DFT results

* L10 NiFe [P4/mmm], +2.25% shear strain between [100] and [001]: HSE06 net magnetic moment μ 1.80 Bohr magnetons per atom; vs lab value: unstrained Fe0.5Ni0.5 (alloy, Fm-3m): saturation moment per atom 1.65 μB (magnetisation)
* Pt3Co7 [No. 38]: r²SCAN net magnetic moment μ 1.42 Bohr magnetons per atom
* Ce2Ru2Al2C [No. 12], -1.5% strain along [100], no Poisson relaxation: r²SCAN (remark: doubtful: the cells may be in different spin or electronic states, so their differences needn't come from the stated change) net magnetic moment μ 0.22 Bohr magnetons per atom
* BiRuO3 [No. 221]: WC net magnetic moment μ 0.21 Bohr magnetons per atom
* Mn16AlGe12 [No. 8]: PBE net magnetic moment μ 0.67 Bohr magnetons per atom
* NaCrO2 [No. 12]: r²SCAN net magnetic moment μ 0.00 Bohr magnetons per atom
* CsScMnCl6 [No. 149]: MS1 net magnetic moment μ 0.56 Bohr magnetons per atom
* Co2PtPd [P4/mmm]: LDA net magnetic moment μ 1.08 Bohr magnetons per atom
* Na2ScTiO4 [No. 10]: HSE06 net magnetic moment μ 0.12 Bohr magnetons per atom
* LaCe2In2 [No. 44], [100] axis strained uniaxially by -1.6%: r²SCAN net magnetic moment μ 0.38 Bohr magnetons per atom
* KFeO3 [No. 221], using the KOsO3 cell parameters: r²SCAN+SOC net magnetic moment μ 0.90 Bohr magnetons per atom
* MnPdPtO6 [No. 162]: r²SCAN (remark: not the ground state) net magnetic moment μ 0.33 Bohr magnetons per atom
* UGa [No. 65], initial space group Cmmm: LDA (remark: doubtful) net magnetic moment μ 0.06 Bohr magnetons per atom
* rutile VO2 [No. 136], under +3.6% shear between [110] and [001]: PBEsol net magnetic moment μ 0.33 Bohr magnetons per atom
* Pu2O3 [No. 164], [11-20] axis strained uniaxially by +1.2%: SOGGA11 net magnetic moment μ 2.00 Bohr magnetons per atom
* VPd4Au3 [No. 69], under biaxial strain of -1% in the (001) plane: r²SCAN net magnetic moment μ 0.00 Bohr magnetons per atom
* CoTiF6 [No. 225]: PBEsol net magnetic moment μ 0.38 Bohr magnetons per atom
* FeCo2Ga [No. 123]: LDA net magnetic moment μ 1.18 Bohr magnetons per atom; vs lab value: FeCo2Ga (Fm-3m): net moment 1.26 μB/atom
* K3CeP2S8 [P21/c]: HSEsol net magnetic moment μ 0.07 Bohr magnetons per atom
* La2NiGaO6 [No. 12], opposite spins on successive (010) layers: GAM net magnetic moment μ 0.00 Bohr magnetons per atom
* MnRhIr6 [No. 69]: r²SCAN net magnetic moment μ 0.37 Bohr magnetons per atom
* Sr3HfMn2O9 [No. 164]: PBEsol+U net magnetic moment μ 0.00 Bohr magnetons per atom
* Mn2Pd3Ni3 [No. 47]: vdW-DF-cx net magnetic moment μ 1.20 Bohr magnetons per atom
* cubic NpPd3: HSE06 net magnetic moment μ 0.00 Bohr magnetons per atom